When Pb3Zn3SeTe5 (space group Cm) (in the Pb3Cd3SeTe5 lattice) is calculated with HSE06, the calculated min. direct gap is 0.989 eV.

We ran r2SCAN on MoSn3S6Se2 (space group C2/m) (at 1 gigapascals) and found that its lattice constant a is 12.68 Å, its unit cell dimension b is 7.466 Å, its unit-cell parameter c is 7.268 Å, its crystal density is 4.726 g/cm^3, its average nearest-neighbor distance ⟨d_NN⟩ is 2.515 Å and its smallest first-neighbour distance of tin is 2.586 Å.

We ran PET-OMat-S (machine-learned potential) on Ge (space group C2/m) and found that its V/N is 26 Å³/atom. In experiments on Ge (Fd-3m), the volume is 22.63 Å³/atom (diffraction).

When Na2MgSiS4 (space group I-42m) (in the Na2MgGeS4 lattice) is calculated with DSH, the calculated band gap E_g is 4.9 eV.

We ran PET-OMAD-S (machine-learned potential) on LiSnNO (space group Pmmn) and found that its B_0 is 105 GPa.

When Li2UO4 (lithium uranate) (space group I4/mmm) is calculated with HSE06 (remark: doubtful), the average electron effective mass is 2.41 m_e.

We ran PBEsol+DMFT on RhTeCl (space group C2/m) (under +3.6% shear between [001] and [010]) and found that its largest persistent d-electron local moment in the paramagnet is 0.020 μ_B and its max. instantaneous d moment is 1.145 μ_B.

When Pt4Ni3 (space group R3) (nonmagnetic calculation) is calculated with HSE06, the calculated band gap E_g is 0.0 eV.

When LuYMg6 (space group P4/mmm) is calculated with r2SCAN, the crystal density is 3.439 g/cm^3, the average nearest-neighbor distance ⟨d_NN⟩ is 3.254 Å, the lattice constant a is 4.625 Å, the unit-cell parameter c is 9.248 Å and the average nearest-neighbor distance at the 12-coordinate Mg site is 3.270 Å.

We ran r2SCAN on MgFePd6 (space group Cmmm) and found that its crystal density is 10.07 g/cm^3, its average nearest-neighbor distance ⟨d_NN⟩ is 2.731 Å, its lattice constant a is 5.553 Å, its unit cell dimension b is 15.39 Å and its unit-cell parameter c is 5.548 Å.

We ran HSE06 on Cd5SSe4 (space group I4/m) (remark: doubtful: it includes the strain energy of another functional's geometry) and found that its enthalpy of formation is -0.6 eV per atom.

We ran PBEsol on In2Al6N5As3 (space group P3m1) and found that its average DOS within approximately ±0.4 eV of the Fermi level is 0.171 states/eV per atom.

We ran r2SCAN on AlAsS2 (space group P2/c) and found that its V/N is 19 Å³/atom.

When CsSrCO3F (space group P-6m2) is calculated with PBEsol, the average electron effective mass is 0.51 m_e.

When Na2LiFeH6 (space group P-3m1) is calculated with PBEsol, the V/N is 11 Å³/atom.

When Ni2PdIn4 (space group R-3m) is calculated with SevenNet-0 (machine-learned potential), the arithmetic mean of the Voigt and Reuss shear moduli is 22.77 GPa, the VRH Young's modulus is 63.14 GPa, the second-order elastic constant C11 is 115.4 GPa, the second-order elastic constant C12 is 79.64 GPa, the second-order elastic constant C13 is 80.77 GPa and the second-order elastic constant C33 is 120.4 GPa.

When Yb3InN2 (space group P6_3/mmc) is calculated with r2SCAN, the enthalpy of formation is -1.0 eV per atom.

When Nb4B2SnSe (space group P-6m2) is calculated with PBEsol, the average DOS within approximately ±0.2 eV of the Fermi level is 0.398 states/eV per atom.

When Ti3Re8Al (space group P3m1) (-1.5% biaxial strain in the (0001) plane) is calculated with r2SCAN, the V/N is 16 Å³/atom.

When pyrite-type silicon diphosphide is calculated with PBEsol+SOC (remark: doubtful: it includes the strain energy of another functional's geometry), the enthalpy of formation is -0.2 eV per atom.

When RhAgNiAl5 (space group P3m1) (at 4 gigapascals) is calculated with PBEsol, the V/N is 15 Å³/atom.

We ran SevenNet-0 (machine-learned potential) on SiGe3N4O2 (space group P1) (+4.5% biaxial strain in the (001) plane) and found that its strain energy is 33.73 meV atom⁻¹ and its average in-plane normal stress (+ tensile, − compressive) is 8.622 GPa.

We ran PBEsol on Rb2PbGe2Te4 (space group C2/m) and found that its average electron effective mass is 0.22 m_e.

We ran PBEsol on RbMnCl3 (space group P4/mbm) (spins 120° spiral) and found that its average nearest-neighbor distance ⟨d_NN⟩ is 2.696 Å.

When MnNF (space group Pmn2_1) (at 2 gigapascals) is calculated with MACE-MPA-0 (machine-learned potential), the V/N is 12 Å³/atom.

When RaSr2Hg6As6 (space group P-31m) is calculated with PET-MAD-S 1.6 (machine-learned potential), the arithmetic mean of the Voigt and Reuss shear moduli is 17.18 GPa, the VRH Young's modulus is 45.75 GPa, the second-order elastic constant C11 is 87.44 GPa, the second-order elastic constant C12 is 31.17 GPa, the second-order elastic constant C13 is 29.33 GPa and the second-order elastic constant C33 is 59.84 GPa.

We ran MS-PBEl on CsTiI3 (space group P6_3/mmc) (biaxially strained by -1% in the (10-10) plane) and found that its magnetic moment is 0.4 Bohr magnetons per atom.

When cubic potassium niobate (at 12 gigapascals) is calculated with HSE06 (remark: doubtful), the directionally averaged hole effective mass (harmonic mean) is 1.322 m_e.

When Pb5Sn2Te7 (space group Immm) (Immm ordering, 48% unlike pairs) is calculated with MACE-MPA-0 (machine-learned potential), the V/N is 35 Å³/atom.

When Cr4Al3 (space group I4/mmm) is calculated with PBEsol+DMFT, the largest persistent d-electron local moment in the paramagnet is 0.657 μ_B, the max. instantaneous d moment is 2.153 μ_B and the quasiparticle mass renormalization is 1.581.

We ran r2SCAN0 on MgPbSn2Se4 (space group P2/m) (+1.8% shear strain between [100] and [010]) and found that its calculated band gap E_g is 0.3 eV.

When ScPt2Si2 (space group I4/mmm) is calculated with PBEsol, the crystal density is 10.28 g/cm^3, the average nearest-neighbor distance ⟨d_NN⟩ is 2.470 Å, the lattice constant a is 3.963 Å, the unit-cell parameter c is 10.11 Å and the average nearest-neighbor distance at the 16-coordinate Sc site is 3.114 Å.